DFT results

| Formula | Symmetry | System | Method | Remark | Result | lab value |
|---|---|---|---|---|---|---|
| Li2Pd | P6/mmm | - | PBE | - | mean atomic volume 14.2 Å^3/atom | volume 14.02 Å³/atom (diffraction) |
| TiMn4Al8 | I4/mmm | +6.75% shear strain between [110] and [001] | LDA | - | density of electronic states g(E) within roughly 0.4 eV on either side of the Fermi level 0.753 states/eV per atom | - |
| InBN2 | P-62m | - | rev-vdW-DF2 | - | ρ 5.087 g/cm^3; mean NN distance 1.638 Å; a 5.277 Å; average distance from the In site to its 3 nearest neighbors 2.040 Å | - |
| In2GaAlO6 | R3 | - | PBEsol | - | Debye temperature (elastic) 539.0 K | - |
| ζ′-Au5Sn | - | +1.5% biaxial strain in the (0001) plane | PBEsol | doubtful: the k-mesh, or the interpolation on it, may be too coarse | strain energy 3.946 meV atom⁻¹; mean in-plane normal stress in the tension-positive convention 2.085 GPa | - |
| In3PAsSb | Cm | +2.4% biaxial strain in the (100) plane | RPBE+D3 | - | strain energy 9.936 meV atom⁻¹; mean in-plane normal stress in the tension-positive convention 2.125 GPa | - |
| ordered Ge0.5Si0.5O2 | Pc | +1.5% uniaxial strain along [010], other dimensions held | HSE06@PBE | - | theoretical bandgap energy 6.08 eV | - |
| CaCrGeO5 | C2/c | - | r2SCAN | - | net spin moment 0.25 μB/atom | - |
| MoSeTe | R3m | +2.4% biaxial strain in the (0001) plane | optB86b-vdW | - | strain energy 13.63 meV atom⁻¹; mean in-plane normal stress in the tension-positive convention 3.896 GPa | - |
| NaPS3 | C2/m | - | HSE06 | - | theoretical lowest direct band-gap energy E_dir 3.235 eV | - |
| LaYO3 | P3m1 | +4.5% biaxial strain in the (10-10) plane, other dimensions held | HSE06@PBE | - | theoretical lowest direct band-gap energy E_dir 5.735 eV | - |
| HgZn3S3Se | P3m1 | - | PBEsol+SOC | doubtful: it includes the strain energy of another functional's geometry | formation energy per atom -0.59 eV/atom | - |
| cubic BP | - | - | r2SCAN | - | bulk modulus 170 GPa | bulk modulus 173 GPa (zinc blende, elastic measurements) |
| tetragonal BaTiO3 | P4mm | - | PBEsol | - | mean atomic volume 12.8 Å^3/atom | volume 12.86 Å³/atom (diffraction) |
| Cd2SnSiN4 | Pc | +4.5% shear strain between [010] and [001] | MACE-MPA-0 (machine-learned potential) | - | strain energy 5.404 meV atom⁻¹; σ_shear 2.726 GPa | - |
| orthorhombic RbH2PO4 | Fdd2 | - | PBE | - | Hill shear modulus 12.26 GPa; E_Hill 30.88 GPa; structural energy difference relative to the P21/c form -6.19 meV atom⁻¹ | - |